Simulation summary

Experimentally, Mg3Sb2 (P-3m1) has a shear modulus of 15.7 GPa (resonant ultrasound spectroscopy) and a Young's modulus of 41 GPa (approximate value). Calculations on Mg3Sb2 (space group P-3m1) with DFT-PBEsol yield a Voigt–Reuss–Hill shear modulus of 18.34 GPa, a polycrystalline Young's modulus (Hill) of 48.49 GPa, a single-crystal elastic constant C11 of 76.57 GPa, a single-crystal elastic constant C12 of 40.08 GPa, a single-crystal elastic constant C13 of 23.60 GPa and a single-crystal elastic constant C33 of 82.24 GPa.
Calculations on scheelite-type BaMoO4 (space group I41/a) (at 6 GPa) with DFT-PBEsol yield a Voigt–Reuss–Hill shear modulus of 27.41 GPa, a polycrystalline Young's modulus (Hill) of 74.57 GPa, a single-crystal elastic constant C11 of 129.2 GPa, a single-crystal elastic constant C12 of 94.51 GPa and a single-crystal elastic constant C13 of 67.58 GPa.